Q: What does GFN1-xTB (tight binding) give for GeSiC [Imm2] (+1.5% uniaxial strain along [100])?
A: The volume is 15 Å³/atom.

Q: What does Tersoff (force field) give for tetragonal ordered Si$_{0.1}$Ge$_{0.9}$ [I$\bar{4}$m2, No. 119] (+1.6% uniaxial strain along [110])?
A: The volume is 23 Å³/atom.

Task: estimate the SevenNet-l3i5 (machine-learned potential) result for hexagonal PbTe (lead telluride) [P6$_{3}$/mmc, No. 194].
Answer: volume 35 Å³/atom
Experiment gives PbTe (Fm-3m) a volume of 29.18 Å³/atom (diffraction).

Q: What does PBEsol give for orthorhombic AgCu$_{2}$Sn [Ama2, No. 40]?
A: The volume is 15 Å³/atom.